Calculated properties

[BLYP] Fe5W3 (Im-3m): N(E) within ~0.2 eV of EF = 1.022 states/eV per atom, DOS spin polarization near EF = 38.83 %, maximum atom-resolved spin moment = 2.450 μ_B
[PBEsol] Hf3As4 (I-43d): enthalpy of formation = -0.8 eV per atom
[PBE0] monoclinic ordered GeS₀.₂₅Se₀.₇₅ (Pm), -2% (001) biaxial strain: theoretical minimum direct band gap = 1.982 eV
[PBEsol] A15 V3Au (Pm-3n): mean atomic volume = 14 Å³/atom [measured: V3Au (Pm-3m): volume 15.57 Å³/atom (diffraction)]
[PBEsol] trigonal Au₂AgSn₂ (P3m1): density ρ = 11.29 g/cm^3, mean nearest-neighbor separation = 2.791 Å, lattice parameter a = 4.514 Å, unit cell dimension c = 6.164 Å, ⟨dNN⟩ (Au site, 11-fold coordination) = 3.053 Å
[LDA] orthorhombic Pd₃AlPb₂Br₂ (Imm2) (remark: doubtful: it includes the strain energy of another functional's geometry): enthalpy of formation = -0.4 eV per atom
[PBEsol] BeZnO2 (C2/m): ⟨dNN⟩ (Be site, 6-fold coordination) = 1.917 Å
[optB86b-vdW] trigonal ZrTi₂N₃ (P3̄m1), P3̄m1 ordering, 17% unlike pairs: theoretical E_gap = 0.0 eV